First-principles data

Formula, Symmetry, System, Method, Remark, Result, experiment
HfCr3C2N2, C2/m, -, DFT-HSE06, -, volume 9.1 Å³/atom, -
AgH6IrLi2, P-3m1, -0.5% biaxial strain in the (0001) plane, DFT-HSE06, -, computed band gap 3.06 eV, -
Bi2O2Pb5, P4/mmm, -, MS-B86bl, -, volume 27.0 Å³/atom, -
AgBr6CuIr, R3, -2.4% biaxial strain in the (0001) plane, DFT (LDA), doubtful: the smearing may have much effect on the result, spin polarisation near the Fermi level -20.70 %; largest spin moment on one atom 0.215 μB, -
PdSi, F-43m, -, SCAN+rVV10, -, formation energy -0.02 eV/atom, PdSi (Pnma): formation enthalpy = -57.7 kJ/mol (298 K)
As2CoMo, P63/mmc, -, DFT-PBEsol, -, formation energy -0.34 eV/atom, -
ordered LaGaZn0.5Cd0.5, P-3m1, -, MACE-MPA-0 (machine-learned potential), -, lowest optical phonon at the zone centre (negative if imaginary) -71.48 cm⁻¹, -
AgCuO4Sc2, P-6m2, -, DFT-HSE06, -, computed smallest direct gap 3.638 eV; shear modulus (Hill average) 44.73 GPa; Young's modulus (Hill average) 121.2 GPa; elastic constant C11 220.7 GPa; elastic constant C12 68.28 GPa; elastic constant C13 87.09 GPa, -
Ge4MnSe5, I4, -, N12, not the ground state, formation energy -0.15 eV/atom, -
ZrSnPtSe6, P3m1, -, rVV10, -, density of states within about 0.2 eV of the Fermi level 0.143 states/eV per atom; shear modulus (Hill average) 21.00 GPa; Young's modulus (Hill average) 53.61 GPa; elastic constant C11 113.7 GPa; elastic constant C12 33.52 GPa; elastic constant C13 20.53 GPa, -
CrCuPt6, Fm-3m, -, PET-OMat-S (machine-learned potential), -, shear modulus (Hill average) 79.71 GPa; Young's modulus (Hill average) 212.4 GPa; elastic constant C11 278.8 GPa; elastic constant C12 177.4 GPa; elastic constant C44 108.0 GPa; Poisson's ratio (Hill average) 0.332, -
Cd2ClP, R3m, -, DFT-PBEsol, -, volume 27.2 Å³/atom, -
Fe4NbV, F-43m, -, SevenNet-0 (machine-learned potential), -, longitudinal speed of sound in a polycrystal 5.224 km/s; transverse speed of sound in a polycrystal 2.665 km/s; elastic Debye temperature 386.3 K, -
F2FeS6, P-1, spins alternating (001) planes, DFT-HSE06, -, net magnetic moment 0.00 μB/atom, -
Pt2Pd5, C2/m, -, DFT-r2SCAN, -, lattice constant a 8.763 Å; lattice constant b 3.921 Å; lattice constant c 6.188 Å; density 14.54 g/cm³; mean distance to the nearest neighbour 2.752 Å; β of the conventional cell 97.87 °, -
selenious anhydride (SeO2), P42/mnm, -, rev-vdW-DF2, -, volume 12.0 Å³/atom, "SeO2 (P42/mbc): volume = 14.65 Å³/atom (173 K, diffraction)"
Au6Sn5, C2/m, -, MACE-MPA-0 (machine-learned potential), -, volume 22.9 Å³/atom, -
Sc2CoGaGe, C2/m, "-4.5% uniaxial strain along [100], other dimensions held", MACE-MPA-0 (machine-learned potential), -, "energy relative to the unstrained cell 18.71 meV/atom; uniaxial stress, positive in tension -8.418 GPa", -
CGaMnTi, P-6m2, -, MACE-MPA-0 (machine-learned potential), -, shear modulus (Hill average) 83.40 GPa; Young's modulus (Hill average) 207.7 GPa; elastic constant C11 257.6 GPa; elastic constant C12 77.93 GPa; elastic constant C13 84.43 GPa; elastic constant C33 215.3 GPa, -
Pb3Se4Sn, C2/m, at 2 GPa, PBE0, -, computed band gap 0.78 eV, -
CsHg2P, I41/amd, -, DFT-r2SCAN, -, density 5.150 g/cm³; mean distance to the nearest neighbour 2.909 Å; lattice constant a 9.950 Å; lattice constant c 7.361 Å; mean distance from the Hg site to its 2 nearest neighbours 2.652 Å, -
Nb3Se2, I4/mmm, +3% biaxial strain in the (001) plane, r²SCAN+D3(BJ), -, strain normal to the (001) plane -1.581 %, -
In4LiMgSr6, C2/m, -0.5% uniaxial strain along [100], DFT-r2SCAN, -, volume 34.2 Å³/atom, -
CClP, I4mm, at 1.5 GPa, PET-OMAD-S+D3(BJ) (machine-learned potential), -, volume 24.7 Å³/atom, -
CClN, P4/nmm, -, DFT (LDA), without LO-TO splitting, highest zone-center phonon frequency 2241 cm-1, "CClN (Pmmn): highest zone-centre phonon = 2210 cm⁻¹ (polycrystal, 78 K, Raman)"
CsPbCO3H, P-6m2, -, HSE06@PBE, -, computed smallest direct gap 1.853 eV, -
USb, Fm-3m, -, DFT (LDA), -, net magnetic moment 1.26 μB/atom, -
tungsten(IV) oxide (WO2), I41/amd, -, DFT-PBEsol, -, density of states within about 0.2 eV of the Fermi level 0.278 states/eV per atom; energy relative to the rutile structure 109.5 meV/atom, -
Hf2Se6Ta, R-3, -, rev-vdW-DF2, -, volume 23.6 Å³/atom, -
wurtzite-stannite Cu2MgS4Si, -, +1.5% biaxial strain in the (100) plane, DFT-HSE06, -, computed band gap 3.02 eV, "unstrained Cu2MgS4Si (orthorhombic, Pmn21): band gap = 3.2 eV"
rocksaline MgN2W, -, -, DFT-PBEsol, without LO-TO splitting, highest zone-center phonon frequency 791 cm-1, -
AgBGeO4, I-4, -, DFT-r2SCAN, -, mean electron effective mass 0.40 m_e, -